Er (P63/mmc): theory against experiment

### Lattice constant c
| source | value | notes |
|---|---|---|
| PBE | 5.558 Å | calculated |
| HSEsol | 5.641 Å | calculated |
| rVV10 | 5.566 Å | calculated |
| PBEsol | 5.679 Å | calculated |
| revPBE+D3 | 5.485 Å | calculated |
| vdW-DF-cx | 5.46 Å | calculated |
| revPBE | 5.62 Å | calculated |
| r2SCAN+D3 | 5.649 Å | calculated |
| r2SCAN | 5.7 Å | calculated |
| rev-vdW-DF2 | 5.484 Å | calculated |
| MS2 | 5.46 Å | calculated |
| B3LYP | 5.654 Å | calculated |
| BLYP | 5.598 Å | calculated |
| LDA | 5.365 Å | calculated |
| expt. | 5.595 Å | hexagonal |
| expt. | 5.59 Å | hexagonal |
| expt. | 5.587 Å | α, hcp |

### Volume
| source | value | notes |
|---|---|---|
| B3LYP | 31.85 Å³/atom | calculated |
| PET-OMat-S (machine-learned potential) | 30.93 Å³/atom | calculated |
| PBE | 30.89 Å³/atom | calculated |
| vdW-DF3-opt2 | 29.47 Å³/atom | calculated |
| r2SCAN | 31.12 Å³/atom | calculated |
| HSEsol | 30.49 Å³/atom | calculated |
| RPBE | 32.24 Å³/atom | calculated |
| SevenNet-l3i5 (machine-learned potential) | 30.95 Å³/atom | calculated |
| HSE06+D3 | 29.8 Å³/atom | calculated |
| LDA | 27.56 Å³/atom | calculated |
| BLYP | 31.7 Å³/atom | calculated |
| PBEsol | 29.83 Å³/atom | calculated |
| optB86b-vdW | 29.64 Å³/atom | calculated |
| OFR2 | 29.99 Å³/atom | calculated |
| expt. | 30.64 Å³/atom | diffraction |

### Shear modulus
| source | value | notes |
|---|---|---|
| BEEF-vdW | 30.2 GPa | calculated |
| revPBE+D3 | 31.9 GPa | calculated |
| LDA | 29.3 GPa | calculated |
| MS2 | 32 GPa | calculated |
| r2SCAN+D3 | 32.7 GPa | calculated |
| optB86b-vdW | 30.3 GPa | calculated |
| revTPSS | 31.9 GPa | calculated |
| AM05 | 31.1 GPa | calculated |
| vdW-DF2 | 27.4 GPa | calculated |
| PBEsol | 30.8 GPa | calculated |
| PBE | 29.8 GPa | calculated |
| PBE+D3 | 31.3 GPa | calculated |
| vdW-DF3-opt2 | 30 GPa | calculated |
| r2SCAN | 31.9 GPa | calculated |
| expt. | 29.6 GPa | low reliability |

### C33
| source | value | notes |
|---|---|---|
| LDA | 99.8 GPa | calculated |
| revTPSS | 95.4 GPa | calculated |
| RPBE | 83.1 GPa | calculated |
| revPBE | 84.6 GPa | calculated |
| optB88-vdW | 93.6 GPa | calculated |
| rVV10 | 93.3 GPa | calculated |
| PBEsol | 95.1 GPa | calculated |
| revPBE+D3 | 94.3 GPa | calculated |
| r2SCAN | 88 GPa | calculated |
| LAK | 104 GPa | calculated |
| rev-vdW-DF2 | 94.5 GPa | calculated |
| PBE | 88.8 GPa | calculated |
| optB86b-vdW | 95 GPa | calculated |
| PBE+D3 | 94.3 GPa | calculated |
| expt. | 84.32 GPa | hcp, 300 K, adiabatic |

### C13
| source | value | notes |
|---|---|---|
| LDA | 31.2 GPa | calculated |
| revPBE | 20.3 GPa | calculated |
| r2SCAN | 17.4 GPa | calculated |
| OFR2 | 22.4 GPa | calculated |
| RPBE | 19.6 GPa | calculated |
| vdW-DF2 | 25.2 GPa | calculated |
| BLYP | 24 GPa | calculated |
| LAK | 16.2 GPa | calculated |
| revPBE+D3 | 22.2 GPa | calculated |
| PBEsol | 25.5 GPa | calculated |
| optB88-vdW | 27 GPa | calculated |
| r2SCAN+D3 | 17.5 GPa | calculated |
| BEEF-vdW | 24.4 GPa | calculated |
| PBE | 22.5 GPa | calculated |
| expt. | 22.6 GPa | hexagonal, single crystal, 298 K |
| expt. | 22.7 GPa | hcp, single crystal, 298 K, adiabatic |
| expt. | 22.22 GPa | hcp, 300 K |

### Bulk modulus
| source | value | notes |
|---|---|---|
| revTPSS | 46.5 GPa | calculated |
| OFR2 | 46.7 GPa | calculated |
| LDA | 47.8 GPa | calculated |
| r2SCAN0 | 47.6 GPa | calculated |
| LAK | 46.5 GPa | calculated |
| revPBE | 42.1 GPa | calculated |
| r2SCAN | 44.2 GPa | calculated |
| PBE | 44.4 GPa | calculated |
| vdW-DF3-opt2 | 46.5 GPa | calculated |
| r2SCAN+D3 | 45.4 GPa | calculated |
| BLYP | 42.6 GPa | calculated |
| PBEsol | 46.2 GPa | calculated |
| BEEF-vdW | 46.7 GPa | calculated |
| rev-vdW-DF2 | 46.4 GPa | calculated |
| expt. | 44.4 GPa | hcp, 300 K |
| expt. | 41.1 GPa | 298 K, isothermal |
| expt. | 44.9 GPa | isothermal, piston-cylinder compression |
| expt. | 44 GPa | hcp, equation of state fit |